Rb2AgTaTe4 (Fddd) / r2SCAN+rVV10 / density ρ: 5.37 g/cc / cohesive energy (E_coh): 3.65 eV/atom
FeF2 (Fddd) / HSE06 / HSE06 band gap reduction on ferromagnetic spin alignment: 0.25 eV / E_g (HSE06, FM): 3.26 eV
yttrium iron fluoride YFeF6 (R-3, rhombohedral) / r2SCAN+U / heat of formation: -3.51 eV/atom
Ca2HgPb (Fm-3m) / r²SCAN / density ρ: 7.11 g/cc / E_compound − E_competing phases: -75 meV atom⁻¹ / cohesive energy (E_coh): 2.57 eV/atom
SrGa2Se4 (I422) / r2SCAN+rVV10 / density ρ: 4.87 g/cc / E_compound − E_competing phases: 20 meV atom⁻¹ / cohesive energy (E_coh): 3.90 eV/atom
Ba5Al12 intermetallic (Immm, orthorhombic) / PBE / magnetization M: 0.00 μ_B/atom
lithium silver gold sulfide Li2AgAuS2 (C2/c, monoclinic) / PBEsol / density ρ: 5.78 g/cc
CeGd2Au2 intermetallic (Pbam, orthorhombic) / r²SCAN / bulk modulus B: 66 GPa
LiSi2N3 (Cmc21) / r²SCAN / density ρ: 3.00 g/cc / E_compound − E_competing phases: -108 meV atom⁻¹ / cohesive energy (E_coh): 5.54 eV/atom
Fe6Si2P (P-62m) / r²SCAN / mean atomic volume: 11.3 A^3/atom
Ba3 Mo2 N2 O5 (Imm2, orthorhombic) / r²SCAN / mean atomic volume: 14.8 A^3/atom
RbBS3 (P21/c) / r²SCAN / energy release (−ΔE) on reactive uptake of O2: 6.42 eV per molecule / relative mass taken up as O2 in the first step: 3.8 %
cesium vanadium tungsten oxide CsVWO6 (P21/m, monoclinic) / r²SCAN / mean atomic volume: 15.8 A^3/atom
F2 Li1 S1 Y1 (P4mm, tetragonal) / r²SCAN / mean atomic volume: 15.5 A^3/atom
thorium cobalt boride ThCo2B6 (Immm, orthorhombic) / r²SCAN / magnetization M: 0.13 μ_B/atom
CuMnF4 (Pmc21) / r2SCAN+rVV10 / calculated smallest direct gap: 0.63 eV
F1 O3 V2 (Amm2, orthorhombic), transition: Curie / r2SCAN+U fit to orders / spin-wave stiffness D from energy mapping: 175 meV Å²
barium silver bromide BaAgBr3 (Pnma, orthorhombic) / HSEsol / calculated energy gap: 3.03 eV
spinel ZnFeCrO4 (Imma, orthorhombic) / r2SCANh / mean atomic volume: 10.4 A^3/atom
CsAs2F7 (C2/m) / r²SCAN / density ρ: 3.74 g/cc / E_compound − E_competing phases: 20 meV atom⁻¹ / cohesive energy (E_coh): 3.71 eV/atom
barium vanadium chloride BaVCl3 (P21/m, monoclinic) / r2SCAN+U+rVV10 / largest atom-resolved magnetic moment: 2.64 Bohr magnetons / μ_0M: 0.00 T / FM stabilisation energy against the most favourable competing order: -210 meV per magnetic atom
potassium niobium fluoride KNbF6 (P-31c, trigonal), compare: structure / PBEsol / volume calculated with the PBEsol functional: 23.51 A^3/atom / E_f (PBEsol): -3.174 eV/atom [measured: KNbF6 (P-4c2): volume 16.85 Å³/atom (diffraction)]
Ni3GaAl2 intermetallic (P4/mmm, tetragonal) / r²SCAN / density ρ: 7.04 g/cc / E_compound − E_competing phases: 10 meV atom⁻¹ / cohesive energy (E_coh): 4.57 eV/atom / DOS(E_F): 0.41 per eV per atom
scandium beryllium silicide ScBeSi (P-6m2, hexagonal) / the RPA on formation and cohesion (on PBEsol's orbitals) / formation energy in the random phase approximation: -0.60 eV/atom / RPA cohesive energy: 4.32 eV/atom
Co2 H1 Na1 O4 (P-3m1, trigonal), spin-restricted / r²SCAN / mean atomic volume: 8.4 A^3/atom
Ru3P (I-4) / r²SCAN / density ρ: 10.57 g/cc / E_compound − E_competing phases: 144 meV atom⁻¹ / cohesive energy (E_coh): 5.77 eV/atom / DOS(E_F): 0.81 per eV per atom
LiEuN (P42/mmc) / r²SCAN / mean atomic volume: 16.4 A^3/atom
cadmium gold gallium oxide Cd2AuGaO4 (P-3m1, trigonal) / r²SCAN / heat of formation: -1.08 eV/atom
Mg1 N2 Si1 (R-3m, rhombohedral) / HSE06 / heat of formation: -0.98 eV/atom
Pb6LaO7Br (Cmcm) / r2SCAN+rVV10 / heat of formation: -1.70 eV/atom
cesium potassium silver antimonide CsK2Ag3Sb2 (R-3m, rhombohedral) / HSE06 / calculated energy gap: 1.65 eV
lithium calcium yttrium fluoride LiCaYF6 (P-3, trigonal) / HSE06 / calculated energy gap: 10.49 eV